r2SCAN meta-GGA predicts that tetragonal In3Ir4Fe [P4/mmm, tetragonal] (+1.2% biaxial strain in the (001) plane) has a volume of 16.0 Å3/atom. DFT (PBEsol) gives rhombohedral In2AgCl7 [R-3m, rhombohedral] a volume of 23.4 Å3/atom. DFT (PBEsol) predicts that trigonal Ga6N2P3As [P3m1, trigonal] has a volume of 17.4 Å3/atom. DFT (PBEsol) gives Ba2SrTa2O8 [R-3m] a volume of 16.7 Å3/atom. DFT (PBEsol) predicts that tetragonal FeCeSi [P4/nmm, tetragonal] (+0.75% biaxial strain in the (001) plane) has a volume of 17.6 Å3/atom. PET-OMAD-S (machine-learned potential) predicts that orthorhombic Nb2Sr2O7 [Cmc21, orthorhombic] (-1.5% biaxial strain in the (001) plane) has a volume of 13.5 Å3/atom. Measurements on unstrained Nb2Sr2O7 (Cmc21) find a volume of 13.58 Å³/atom (diffraction). r2SCAN+D3(BJ) predicts that Xe [Fm-3m] (started as R-3m) (remark: doubtful: two programs disagree under rVV10) has a volume of 61.2 Å3/atom. PET-OMat-S (machine-learned potential) gives hexagonal NiRu9 [P-6m2, hexagonal] a volume of 13.5 Å3/atom. HSE06+D3 predicts that tetragonal CS2 [P42/mnm, tetragonal] has a volume of 31.0 Å3/atom. DFT (PBEsol) predicts that tetragonal YCa3 [P4/mmm, tetragonal] has a volume of 37.5 Å3/atom. PET-OMat-S (machine-learned potential) gives orthorhombic AgZrSb [Pnma, orthorhombic] a volume of 21.6 Å3/atom. DFT (PBEsol) gives rhombohedral CoLu3O [R-3c, rhombohedral] a volume of 17.5 Å3/atom. DFT (PBEsol) gives Zr2Fe2GeSb [I-42d] (spins alternating (001) planes) a volume of 17.8 Å3/atom. r2SCAN+D3(BJ) predicts that monoclinic CCl3F3Si [C2/m, monoclinic] (+1.6% uniaxial strain along [100]) has a volume of 20.9 Å3/atom. Measurements on unstrained CCl3F3Si (C2/m) find a volume of 21.24 Å³/atom (diffraction). r2SCAN+D3(BJ) gives trigonal SnTa2S4Se2 [P3m1, trigonal] a volume of 21.9 Å3/atom. r2SCAN-L gives hcp Li [P63/mmc, hexagonal] a volume of 19.8 Å3/atom. Experiment gives Li (P63/mmc) a volume of 21.34 Å³/atom (78 K, diffraction). DFT (PBEsol) gives monoclinic CuRhO3 [C2/m, monoclinic] a volume of 10.8 Å3/atom. DFT (PBEsol) predicts that C15 ZrMn2 [Fd-3m] has a volume of 13.8 Å3/atom. r2SCAN meta-GGA predicts that orthorhombic NiCoSrP2 [F222, orthorhombic] (F222 order) has a volume of 16.7 Å3/atom. PET-OMat-S (machine-learned potential) predicts that orthorhombic ZnHg3S4 [Amm2, orthorhombic] (Ima2 order) has a volume of 25.1 Å3/atom. r2SCAN meta-GGA predicts that monoclinic In2Li4Ca3 [C2/m, monoclinic] has a volume of 24.6 Å3/atom. r2SCAN meta-GGA gives Zn3Al2S5Se [R3] (+2% biaxial strain in the (0001) plane) a volume of 21.8 Å3/atom. PET-OMat-S (machine-learned potential) predicts that ThFe2Si2 [I4/mmm] (-2.4% uniaxial strain along [100]) has a volume of 15.6 Å3/atom. r2SCAN meta-GGA predicts that monoclinic Sc2In3N5 [C2/m, monoclinic] (+1% uniaxial strain along [001]) has a volume of 12.3 Å3/atom.